Calculated properties

PBE0@PBE run on Sn3S2Se4 (space group C2/m), +1% biaxial strain in the (100) plane finished: calculated band gap = 1.83 eV
DFT-PBEsol run on HfIn3N4 (space group Pm-3m), on the lattice of HfSc3N4 (remark: without LO-TO splitting) finished: highest-frequency Γ mode without LO–TO splitting = 578 cm^-1
PET-MAD-S 1.6 (machine-learned potential) run on In5BN6 (space group Cm) finished: lowest zone-centre optic mode frequency (negative when imaginary) = -476.9 cm^-1
DFT-PBE run on Zn4S2SeTe (space group Pmm2) (remark: doubtful: it includes the strain energy of another functional's geometry) finished: E_f = -0.66 eV atom⁻¹
DFT (LDA) run on ordered Sn1.5Si0.5C (space group P3m1) finished: electronic density of states near the Fermi level (within about 0.2 eV) = 0.295 states/eV per atom
WC run on B1 ScSe, +1.6% uniaxial strain along [111] finished: lowest zone-centre optic mode frequency (negative when imaginary) = 237.3 cm^-1
DFT-PBEsol run on GaS, ultrathin sheet, on the lattice of GaSe finished: lowest zone-centre optic mode frequency (negative when imaginary) = 62.21 cm^-1
PBE+D3 run on Cd3HgSe2Te2 (space group Pmm2) finished: E_f = -0.41 eV atom⁻¹
PBE+U run on Eu3Au7B2 (space group P6_3/mmc) finished: E_f = -0.27 eV atom⁻¹
TPSS run on CsRbAgAsCl6 (space group F-43m), on the lattice of CsRbAgSbCl6 finished: electron band mass = 0.35 m_0
PW91 run on In2Ag3Sn2 (space group C2/m), +2.25% shear strain between [100] and [010] finished: calculated band gap = 0.00 eV
PBE+U run on MnFeO3 (space group R3c), at 12 GPa finished: calculated band gap = 0.00 eV
DFT-PBE run on MgZnO2 (space group R3m), +2.4% uniaxial strain along [11-20], other dimensions held finished: mean nearest-neighbour (NN) spacing = 2.003 Å, min. Zn–1NN distance = 2.012 Å, longest Zn bond length in the first coordination shell = 2.032 Å
DFT-PBE run on Ag3CuIn8 (space group C222) finished: E_f = -0.02 eV atom⁻¹
DFT (LDA) run on CoPt2Fe (space group P4/mmm), on the lattice of CoNi2Fe finished: total magnetic moment per atom = 0.99 μB per atom
DFT-PBEsol run on WReO6 (space group P4/mmm), started as Pmm2 finished: E_f = -1.92 eV atom⁻¹
DFT-HSE06 run on tetragonal BaTiO3 (space group P4mm), +1% uniaxial strain along [100] finished: calculated band gap = 3.29 eV; vs expt.: BaTiO3 (P4mm): band gap = 3.2 eV (undoped)
PET-MAD-S 1.6 (machine-learned potential) run on Ag2PbGeS4 (space group Aem2) finished: mean atomic volume = 24.8 A^3/atom
DFT-PBEsol run on MnFePtNi9 (space group P3m1) finished: electronic density of states near the Fermi level (within about 0.4 eV) = 1.117 states/eV per atom, spin polarization around the Fermi energy = -45.84 %, highest spin moment of any atom = 3.315 μ_B
DFT-PBEsol run on ordered Ga0.2Al0.8P (space group Cm), +1% biaxial strain in the (001) plane finished: reciprocal of the direction-averaged inverse hole effective mass = 0.319 m_0, strain energy E_s = 1.825 meV/atom, average in-plane normal stress (+ tensile, − compressive) = 1.474 GPa
DFT-PBEsol run on Ag3CuNi2Sn2 (space group Pm), -1% biaxial strain in the (001) plane finished: mean atomic volume = 15.4 A^3/atom
PBEsol+D3(BJ) run on zinc-blende AlP, +0.8% biaxial strain in the (001) plane (remark: without LO-TO splitting) finished: highest-frequency Γ mode without LO–TO splitting = 444 cm^-1; vs expt.: unstrained AlP (F-43m): zone-centre TO phonon = 13.2 THz
DFT-r2SCAN run on TaTe2, ultrathin sheet finished: vacuum work function = 4.48 eV
DFT-PBE run on Ga3AsSb2 (space group Imm2), +0.5% uniaxial strain along [010] finished: longest Ga bond length in the first coordination shell = 2.696 Å, mean strain normal to the load axis = -0.110 %
PBE+D3(BJ) run on LiGaCl4 (space group C2/m) finished: mean distance between the lithium site and the 6 closest atoms = 2.506 Å
DFT-r2SCAN run on MnFePtCo5 (space group Pmmm), -3.6% uniaxial strain along [001] finished: electronic density of states near the Fermi level (within about 0.2 eV) = 0.598 states/eV per atom, spin polarization around the Fermi energy = -50.17 %, highest spin moment of any atom = 3.327 μ_B
PET-OMat-S (machine-learned potential) run on L10 IrNb finished: mean atomic volume = 16.2 A^3/atom; vs expt.: volume = 15.68 Å³/atom (diffraction)
PBE+U run on Mn3ZnFe8O16 (space group R3m) finished: mean atomic volume = 11.4 A^3/atom
DFT-r2SCAN run on YSc2In3N6 (space group Cm) (remark: doubtful) finished: electron band mass = 0.22 m_0
DFT-PBEsol run on cubic ZrOS finished: mean atomic volume = 15.3 A^3/atom; vs expt.: volume = 15.40 Å³/atom (diffraction)
DFT-PBEsol run on ordered CdS0.5Te0.5 (space group P3m1) finished: lowest zone-centre optic mode frequency (negative when imaginary) = 29.10 cm^-1
PBE+D3 run on La2O3 (space group P6/mmm) (remark: doubtful: it includes the strain energy of another functional's geometry) finished: energy relative to the Ia-3 phase = 279.2 meV/atom